gamma-tungsten trioxide, +1.6% biaxial strain in the (001) plane by DFT (PBEsol) => volume 14.0 Å³/atom; vs lab value: unstrained WO3 (P21/c): volume 13.24 Å³/atom (diffraction)
ordered Si1.5Ge0.5C in P3m1, at 1.5 GPa by rev-vdW-DF2 => lattice constant a 3.020 Å, lattice constant c 20.79 Å, density 3.661 g/cm³, mean distance to the nearest neighbour 1.975 Å, shortest distance from Ge to its first shell of neighbours 2.492 Å, longest distance from Ge to its first shell of neighbours 2.531 Å
Hf3VCN3 in Amm2, +1.5% shear strain between [010] and [001] by DFT (PBE) => mean distance to the nearest neighbour 2.217 Å, shortest distance from V to its first shell of neighbours 2.134 Å, longest distance from V to its first shell of neighbours 2.302 Å
orthorhombic perovskite barium titanate, -2.4% biaxial strain in the (100) plane by r2SCAN meta-GGA => calculated smallest direct gap 2.443 eV; vs lab value: unstrained BaTiO3 (P4mm): smallest direct gap 3.05 eV (298 K, optical absorption)
Mg4HfSnO8 in P2/m by MACE-MPA-0 (machine-learned potential) (remark: without LO-TO splitting) => top optical phonon 689 cm-1
ordered Ta0.5Nb0.5NiAl2 in Cm, at 7.5 GPa by DFT (PBEsol) => longest distance from Ta to its first shell of neighbours 2.758 Å, change in volume -4.381 %
indium monosulfide, atomically thin sheet by revPBE+D3(BJ) => ionization energy 6.38 eV
hafnium tetrachloride in P2/c, -3% uniaxial strain along [001] by PBE+D3(BJ) => volume 27.0 Å³/atom; vs lab value: unstrained HfCl4 (P2/c): volume 27.35 Å³/atom (diffraction)
VGeSi in Fdd2, -0.75% uniaxial strain along [100] by DFT (PBEsol) => volume 13.4 Å³/atom
HfVO4 in Cmmm, at 4 GPa by PET-OMat-S (machine-learned potential) => volume 11.3 Å³/atom
molybdenum trioxide in Pna21, +0.75% shear strain between [001] and [010] by PET-MAD-S 1.6 (machine-learned potential) => energy relative to the unstrained cell 0.141 meV/atom, shear stress 0.421 GPa
Zr2InS3 in P-3m1 by DFT-LDA => volume 20.0 Å³/atom
SiGe2N4 in I-42d, -1% biaxial strain in the (001) plane by WC => calculated smallest direct gap 2.635 eV
Fe4CoNi3 in I4/mmm by SevenNet-0 (machine-learned potential) (remark: without LO-TO splitting) => top optical phonon 289 cm-1
LaMn4Al8 in I4/mmm by DFT (PBEsol) => lattice constant a 8.847 Å, lattice constant c 5.142 Å, density 4.741 g/cm³, mean distance to the nearest neighbour 2.636 Å; vs lab value: a = 9.02, c = 5.16 Å (ThMn12 type)
cubic cesium antimonide, -1.2% uniaxial strain along [110] by DFT (PBEsol) => volume 46.1 Å³/atom